DFT results

Crystal & Symmetry & System & Theory & Remark & Volume [Å³/atom] & measured \\
\hline
monoclinic AgSn$_{2}$InTe$_{4}$ & P2/m & - & PBEsol & - & 28.3 & - \\
tetragonal ZnSnSb$_{2}$ & I$\bar{4}$2d & - & PET-MAD-S 1.6 (machine-learned potential) & - & 31.4 & - \\
trigonal Ir$_{3}$NiGa$_{2}$ & P$\bar{3}$m1 & - & PBEsol & - & 13.2 & - \\
rhombohedral Sc$_{2}$TiVO$_{6}$ & R3 & - & PBEsol & not the ground state & 10.7 & - \\
orthorhombic Au$_{3}$TaSe$_{4}$ & Ima2 & - & PET-OMat-S (machine-learned potential) & - & 25.5 & - \\
rhombohedral CoNi$_{3}$Si$_{4}$ & R3 & +2% biaxial strain in the (11-20) plane & PBEsol & - & 11.2 & - \\
tetragonal Pd$_{12}$AuGe$_{3}$ & P4/mmm & - & r2SCAN & - & 15.1 & - \\
cubic TaTi$_{2}$ & Fd$\bar{3}$m & - & r2SCAN & - & 17.4 & - \\
orthorhombic YNi$_{2}$C$_{2}$ & Fddd & - & r2SCAN & - & 11.4 & - \\
In2Ti2O7 & C2/m & +2% biaxial strain in the (001) plane & HSE06 & - & 13.9 & - \\
BeZnTe2 & P-4m2 & +1.5% biaxial strain in the (001) plane & PBEsol & - & 25.3 & - \\
orthorhombic NbVO$_{4}$ & Pmn2$_{1}$ & - & HISS & - & 12.3 & - \\
trigonal Sc$_{2}$ZnGeO$_{5}$ & P3m1 & - & r2SCAN+rVV10 & - & 12.1 & - \\
beta-Li$_{3}$TaO$_{4}$ & C2/c & -1% uniaxial strain along [001] & r2SCAN & - & 9.3 & unstrained Li3TaO4 (C2/c): volume 9.39 Å³/atom (diffraction) \\
tetragonal AgInSe$_{2}$ & - & +0.5% biaxial strain in the (110) plane & HSE06 & - & 28.4 & unstrained AgInSe2 (I-42d): volume 27.27 Å³/atom (diffraction) \\
rhombohedral La$_{8}$P$_{3}$NS$_{3}$ & R$\bar{3}$m & +2% biaxial strain in the (10-10) plane & PET-OMat-S (machine-learned potential) & - & 27.9 & - \\